FeSb [P63/mmc], (10-10) surface, 6.8 Å film by CHGNet 0.3.0 (machine-learned potential) → γ<sub>surf</sub> 0.6 J m⁻²
zircon (ZrSiO<sub>4</sub>), (110) slab, thickness t = 9.3 Å by DFT (LDA) → VBM depth below vacuum 8.1 eV
BiSb3Te6, neutral Te vacancy (site 3 of 6) in a sheet, 20-atom cell by PBE+D3 → computed ε(lowest unoccupied) − ε(highest occupied) 0.000 eV
GaInN<sub>2</sub> [#115], at a (001) biaxial strain of -0.5%, indices referred to the ordered structure's axes by DFT (PBEsol) → computed largest energy gap near the Fermi level 0.293 eV, computed ε(lowest unoccupied) − ε(highest occupied) 0.293 eV; vs measured: In0.5Ga0.5N (alloy, wurtzite, P63mc): band gap = 1.75 eV (film, 295 K, optical absorption)
3R-molybdenum ditelluride, neutral Vac<sub>Mo</sub>, supercell of 36 atoms by DFT (r2SCAN) → net spin magnetic moment per cell 2 μ_B, maximum site-projected spin moment 0.382 μ_B
TiGaO3 [R3c] by AM05 → computed band gap E<sub>g</sub> 0.0 eV
TiGeSi [Fdd2], (010) surface, 4.3 Å film by DFT (PBE) → work function φ 4.0 eV
rhombohedral bismuth(III) selenide, freestanding sheet, 2-layer by rev-vdW-DF2 → VBM depth below vacuum 5.8 eV